Computed values

When Ga_Mg in MgLaNO (Pca2₁, no. 29) (1 out of 8) is calculated with PBEsol, the computed widest gap near the Fermi level is 0.926 eV and the computed gap between filled and empty levels is 0.000 eV. We ran PBEsol on O_N (site 3 of 6) in ScAl₂B₃N₆ (Cm, no. 8) (8.33% O doping) and found that its lattice constant a is 11.05 Å, its lattice constant b is 2.835 Å, its lattice constant c is 6.777 Å, its mean distance from the doped site to its 2 nearest neighbours is 1.629 Å and its change in volume per atom is 0.716 %. When the (11-20) surface of IrRh2CoAl4 (R-3m) (4.2 Å film) is calculated with r2SCAN, the surface energy is 2.17 J/m2. When Si_Co⁰ in Sr₂RuCoSi₂ (P4̄m2, no. 115) (24-atom supercell, elemental reference states) is calculated with SevenNet-l3i5 (machine-learned potential), the formation energy is 0.37 eV. When manganese aluminum boride MAB phase is calculated with HSE06 (remark: doubtful: it relaxed to a cell whose proportions differ from the given one's by over 8%), the density of states within about 0.4 eV of the Fermi level is 0.231 states/eV per atom, the spin polarisation near the Fermi level is -8.04 % and the largest spin moment on one atom is 3.333 μB. Experimentally, Mn2AlB2 (Cmmm) has an ordered moment of 0.71 μB (for Mn, 1.6 K, neutron powder diffraction). We ran LDA on orthorhombic copper germanium selenide (Imm2, no. 44) and found that its volume is 20.7 Å³/atom. When Cu2GeSe3 (Cc) is measured, the volume is 21.48 Å³/atom (293 K, diffraction). When a SrMgGa₄(112̄0) slab (P6̄m2, no. 187) (d_slab = 11.0 Å) is calculated with r2SCAN+D3(BJ), the density of states within about 0.2 eV of the Fermi level is 0.411 states/eV per atom. When MgPbSSe (P2/m, no. 10) is calculated with PBEsol, the elastic Debye temperature is 268.5 K. We ran r2SCAN on Fe₂RhAu (I4/mmm, no. 139) and found that its density of states within about 0.2 eV of the Fermi level is 0.573 states/eV per atom, its mean Fermi velocity is 4.575 10⁵ m/s, its spin polarisation near the Fermi level is -56.65 % and its largest spin moment on one atom is 3.205 μB. When V_Mg⁰ (site 6 of 7) in Mg₁₄GaSn (Amm2, no. 38) (32 atoms/cell) is calculated with r2SCAN, the mean outward shift of the defect site's first shell of neighbours is -0.038 Å and the largest shift of a host atom is 0.183 Å. When Pb_In in In₂MnTeO₈ (Cmmm, no. 65) (1 out of 4) is calculated with BEEF-vdW (remark: doubtful: the cell isn't fully relaxed), the substitution energy is 2.02 eV. We ran vdW-DF-cx on Au_Mo in VMoO₅ (vanadyl molybdate) (P4/n, no. 85) (1 out of 4) (remark: doubtful: it includes the strain energy of another functional's geometry) and found that its substitution energy is 6.48 eV. We ran r2SCAN+SOC on BaAuGe (P6₃/mmc, no. 194) and found that its density of states within about 0.4 eV of the Fermi level is 0.671 states/eV per atom. When an AgCd₂AlS₄(100) slab (I4̄2m, no. 121) (d_slab = 14.3 Å) is calculated with PBEsol, the surface energy is 0.68 J/m2. We ran HSE06 on an Al₂GeO₅(001) slab (Cmcm, no. 63) (d_slab = 4.7 Å) and found that its surface energy is 1.79 J/m2. When NbVMo6 (P4/mmm) is calculated with AM05, the density of states within about 0.4 eV of the Fermi level is 0.554 states/eV per atom. We ran r2SCAN+D3(BJ) on a MgTi₂C(112̄0) slab (R3̄m, no. 166) (d_slab = 9.2 Å) (remark: doubtful: it includes the strain energy of another functional's geometry) and found that its surface energy is 2.54 J/m2. We ran r2SCAN+rVV10 on a sheet of GeO (Imm2) (4 layers) and found that its electron effective mass is 0.65 m_e. When P_Sb (site 3 of 3) in ordered In₀.₂Ga₀.₈As₀.₄Sb₀.₆ (R3m, no. 160) (1 out of 9) is calculated with SOGGA11, the density of states within about 0.4 eV of the Fermi level is 0.039 states/eV per atom. When a Ca₃Pd₂Ag(110) slab (P4/mmm, no. 123) (d_slab = 10.0 Å) is calculated with LDA (remark: doubtful: it includes the strain energy of another functional's geometry), the surface energy is 0.81 J/m2. We ran HISS+SOC on the (110) surface of La3NOS2 (C2/m) (7.8 Å film) and found that its computed band gap is 3.13 eV. When YbNi₂AsP (Fmm2, no. 42) is calculated with MS2, the density of states within about 0.4 eV of the Fermi level is 0.526 states/eV per atom. When Pd_Zn in ilmenite-type zinc metatitanate (1 out of 8) is calculated with PBEsol, the computed gap between filled and empty levels is 0.580 eV. We ran r2SCAN on a Sc₂AsTe(112̄0) slab (P6₃/mmc, no. 194) (d_slab = 7.8 Å) and found that its work function is 3.85 eV.